Computed values

| Crystal | Space group | Theory | Cell volume per atom [Å3/atom] | expt. |
|---|---|---|---|---|
| Y3Ir2Al9 | Immm, no. 71 | DFT-r2SCAN | 18.2 | - |
| YMg5In6 | Immm, no. 71 | DFT-r2SCAN | 23.2 | - |
| Fe2Ni | Pnma, no. 62 | DFT-r2SCAN | 11.5 | - |
| ZrMoP | Pnma, no. 62 | DFT-r2SCAN | 16.1 | - |
| CsNpF6 | R-3 | DFT-r2SCAN | 19.2 | - |
| MgAu6Zn8 | R-3, no. 148 | DFT-r2SCAN | 17.4 | - |
| Sc2Pd3Au2 | C2/m, no. 12 | DFT-r2SCAN | 16.8 | - |
| HfIr | P21/m, no. 11 | DFT-r2SCAN | 17.6 | - |
| TaFeCo | Imma, no. 74 | DFT-r2SCAN | 13.1 | - |
| AlMoF6 | Fm-3m, no. 225 | r2SCAN+U | 14.3 | - |
| PaSnS4 | C2/m, no. 12 | r2SCAN+rVV10 | 25.9 | - |
| MgTi3V5O16 | P1, no. 1 | r2SCAN+U | 10.8 | - |
| FrK2Au3Bi2 | R-3m, no. 166 | r2SCAN+rVV10 | 32.4 | - |
| TiMnAu4 | P4/mmm, no. 123 | DFT-r2SCAN | 16.9 | - |
| YAl3Cl12 | P3112, no. 151 | r2SCAN+rVV10 | 29.6 | - |
| FrFe(CO3)2 | R-3, no. 148 | r2SCAN+U | 14.5 | - |
| C14H11KO4 | C2/c, no. 15 | r2SCAN+rVV10 | 9.9 | - |
| CaIrZnAl | Amm2 | DFT-r2SCAN | 19.6 | - |
| Ti8GeBi2 | C2/m, no. 12 | DFT-r2SCAN | 18.1 | - |
| C5H2N4 | Pca21 | r2SCAN+rVV10 | 11.7 | volume = 12.49 Å³/atom (295 K, diffraction) |
| RbPbAlTe3 | Cmcm, no. 63 | r2SCAN+rVV10 | 36.5 | - |
| Mo2CrB2 | P4/mbm, no. 127 | DFT-r2SCAN | 10.6 | - |
| Ta6GaSb | Pm-3 | DFT-r2SCAN | 17.8 | - |
| K3Cu2FeCl9 | C2/m, no. 12 | r2SCAN+U | 23.6 | - |
| Cs2Pt3USe6 | Fmmm, no. 69 | r2SCAN+rVV10 | 28.7 | volume = 28.44 Å³/atom (100 K, diffraction) |
| Ca4As3 | Pbam | r2SCAN+rVV10 | 25.5 | volume = 25.64 Å³/atom (150 K, diffraction) |
| Nb4Mo3Cr | P4/mmm, no. 123 | DFT-r2SCAN | 16.3 | - |
| Li3PuO4 | I4/mmm, no. 139 | r2SCAN+U | 10.3 | - |
| Li3GdI2Br4 | C2, no. 5 | r2SCAN+rVV10 | 28.3 | - |
| HfAlB4 | P6/mmm | DFT-r2SCAN | 9.2 | - |
| Eu3NbO7 | P-1, no. 2 | DFT-r2SCAN | 13.8 | - |
| In2HfI2Cl4 | C2/m, no. 12 | r2SCAN+rVV10 | 32.9 | - |